| Compound | Space group | System | Theory | Remark | Result | measured |
|---|---|---|---|---|---|---|
| MnSiAl | P4_2/mmc, no. 131 | - | DFT (r2SCAN) | - | density of states within about 0.2 eV of the Fermi level 0.447 states/eV per atom; spin polarisation near the Fermi level 12.39 %; largest spin moment on one atom 1.961 μB | - |
| Al2PtPd | P4/mmm | on the lattice of Mg2PtPd | DFT (LDA) | - | density of states within about 0.2 eV of the Fermi level 0.415 states/eV per atom; mean Fermi velocity 6.630 10⁵ m/s | - |
| Ti3N | P6_322, no. 182 | - | r2SCAN+SOC | doubtful: the average over energy may be far from the value at the Fermi level itself, and can even change the other way | density of states within about 0.2 eV of the Fermi level 0.473 states/eV per atom | - |
| MgPd2In | Fm-3m, no. 225 | on the lattice of TiPd2In | r2SCAN+SOC | - | density of states within about 0.2 eV of the Fermi level 0.359 states/eV per atom | - |
| Pt7Sb | Fm-3m, no. 225 | - | DFT (r2SCAN) | - | density of states within about 0.2 eV of the Fermi level 1.044 states/eV per atom | - |
| Heusler MnCo2Ge | - | - | DFT (LDA) | - | density of states within about 0.2 eV of the Fermi level 0.352 states/eV per atom; mean Fermi velocity 4.692 10⁵ m/s; spin polarisation near the Fermi level 81.02 %; largest spin moment on one atom 2.895 μB | ordered moment 3.25 μB (for Mn, XMCD) |
| SrNi2B2N | I4/mmm | - | TM | - | density of states within about 0.2 eV of the Fermi level 0.526 states/eV per atom | - |
| NiAl (nickel monoaluminide) | Imma, no. 74 | - | WC | - | density of states within about 0.2 eV of the Fermi level 0.247 states/eV per atom; mean Fermi velocity 6.806 10⁵ m/s | - |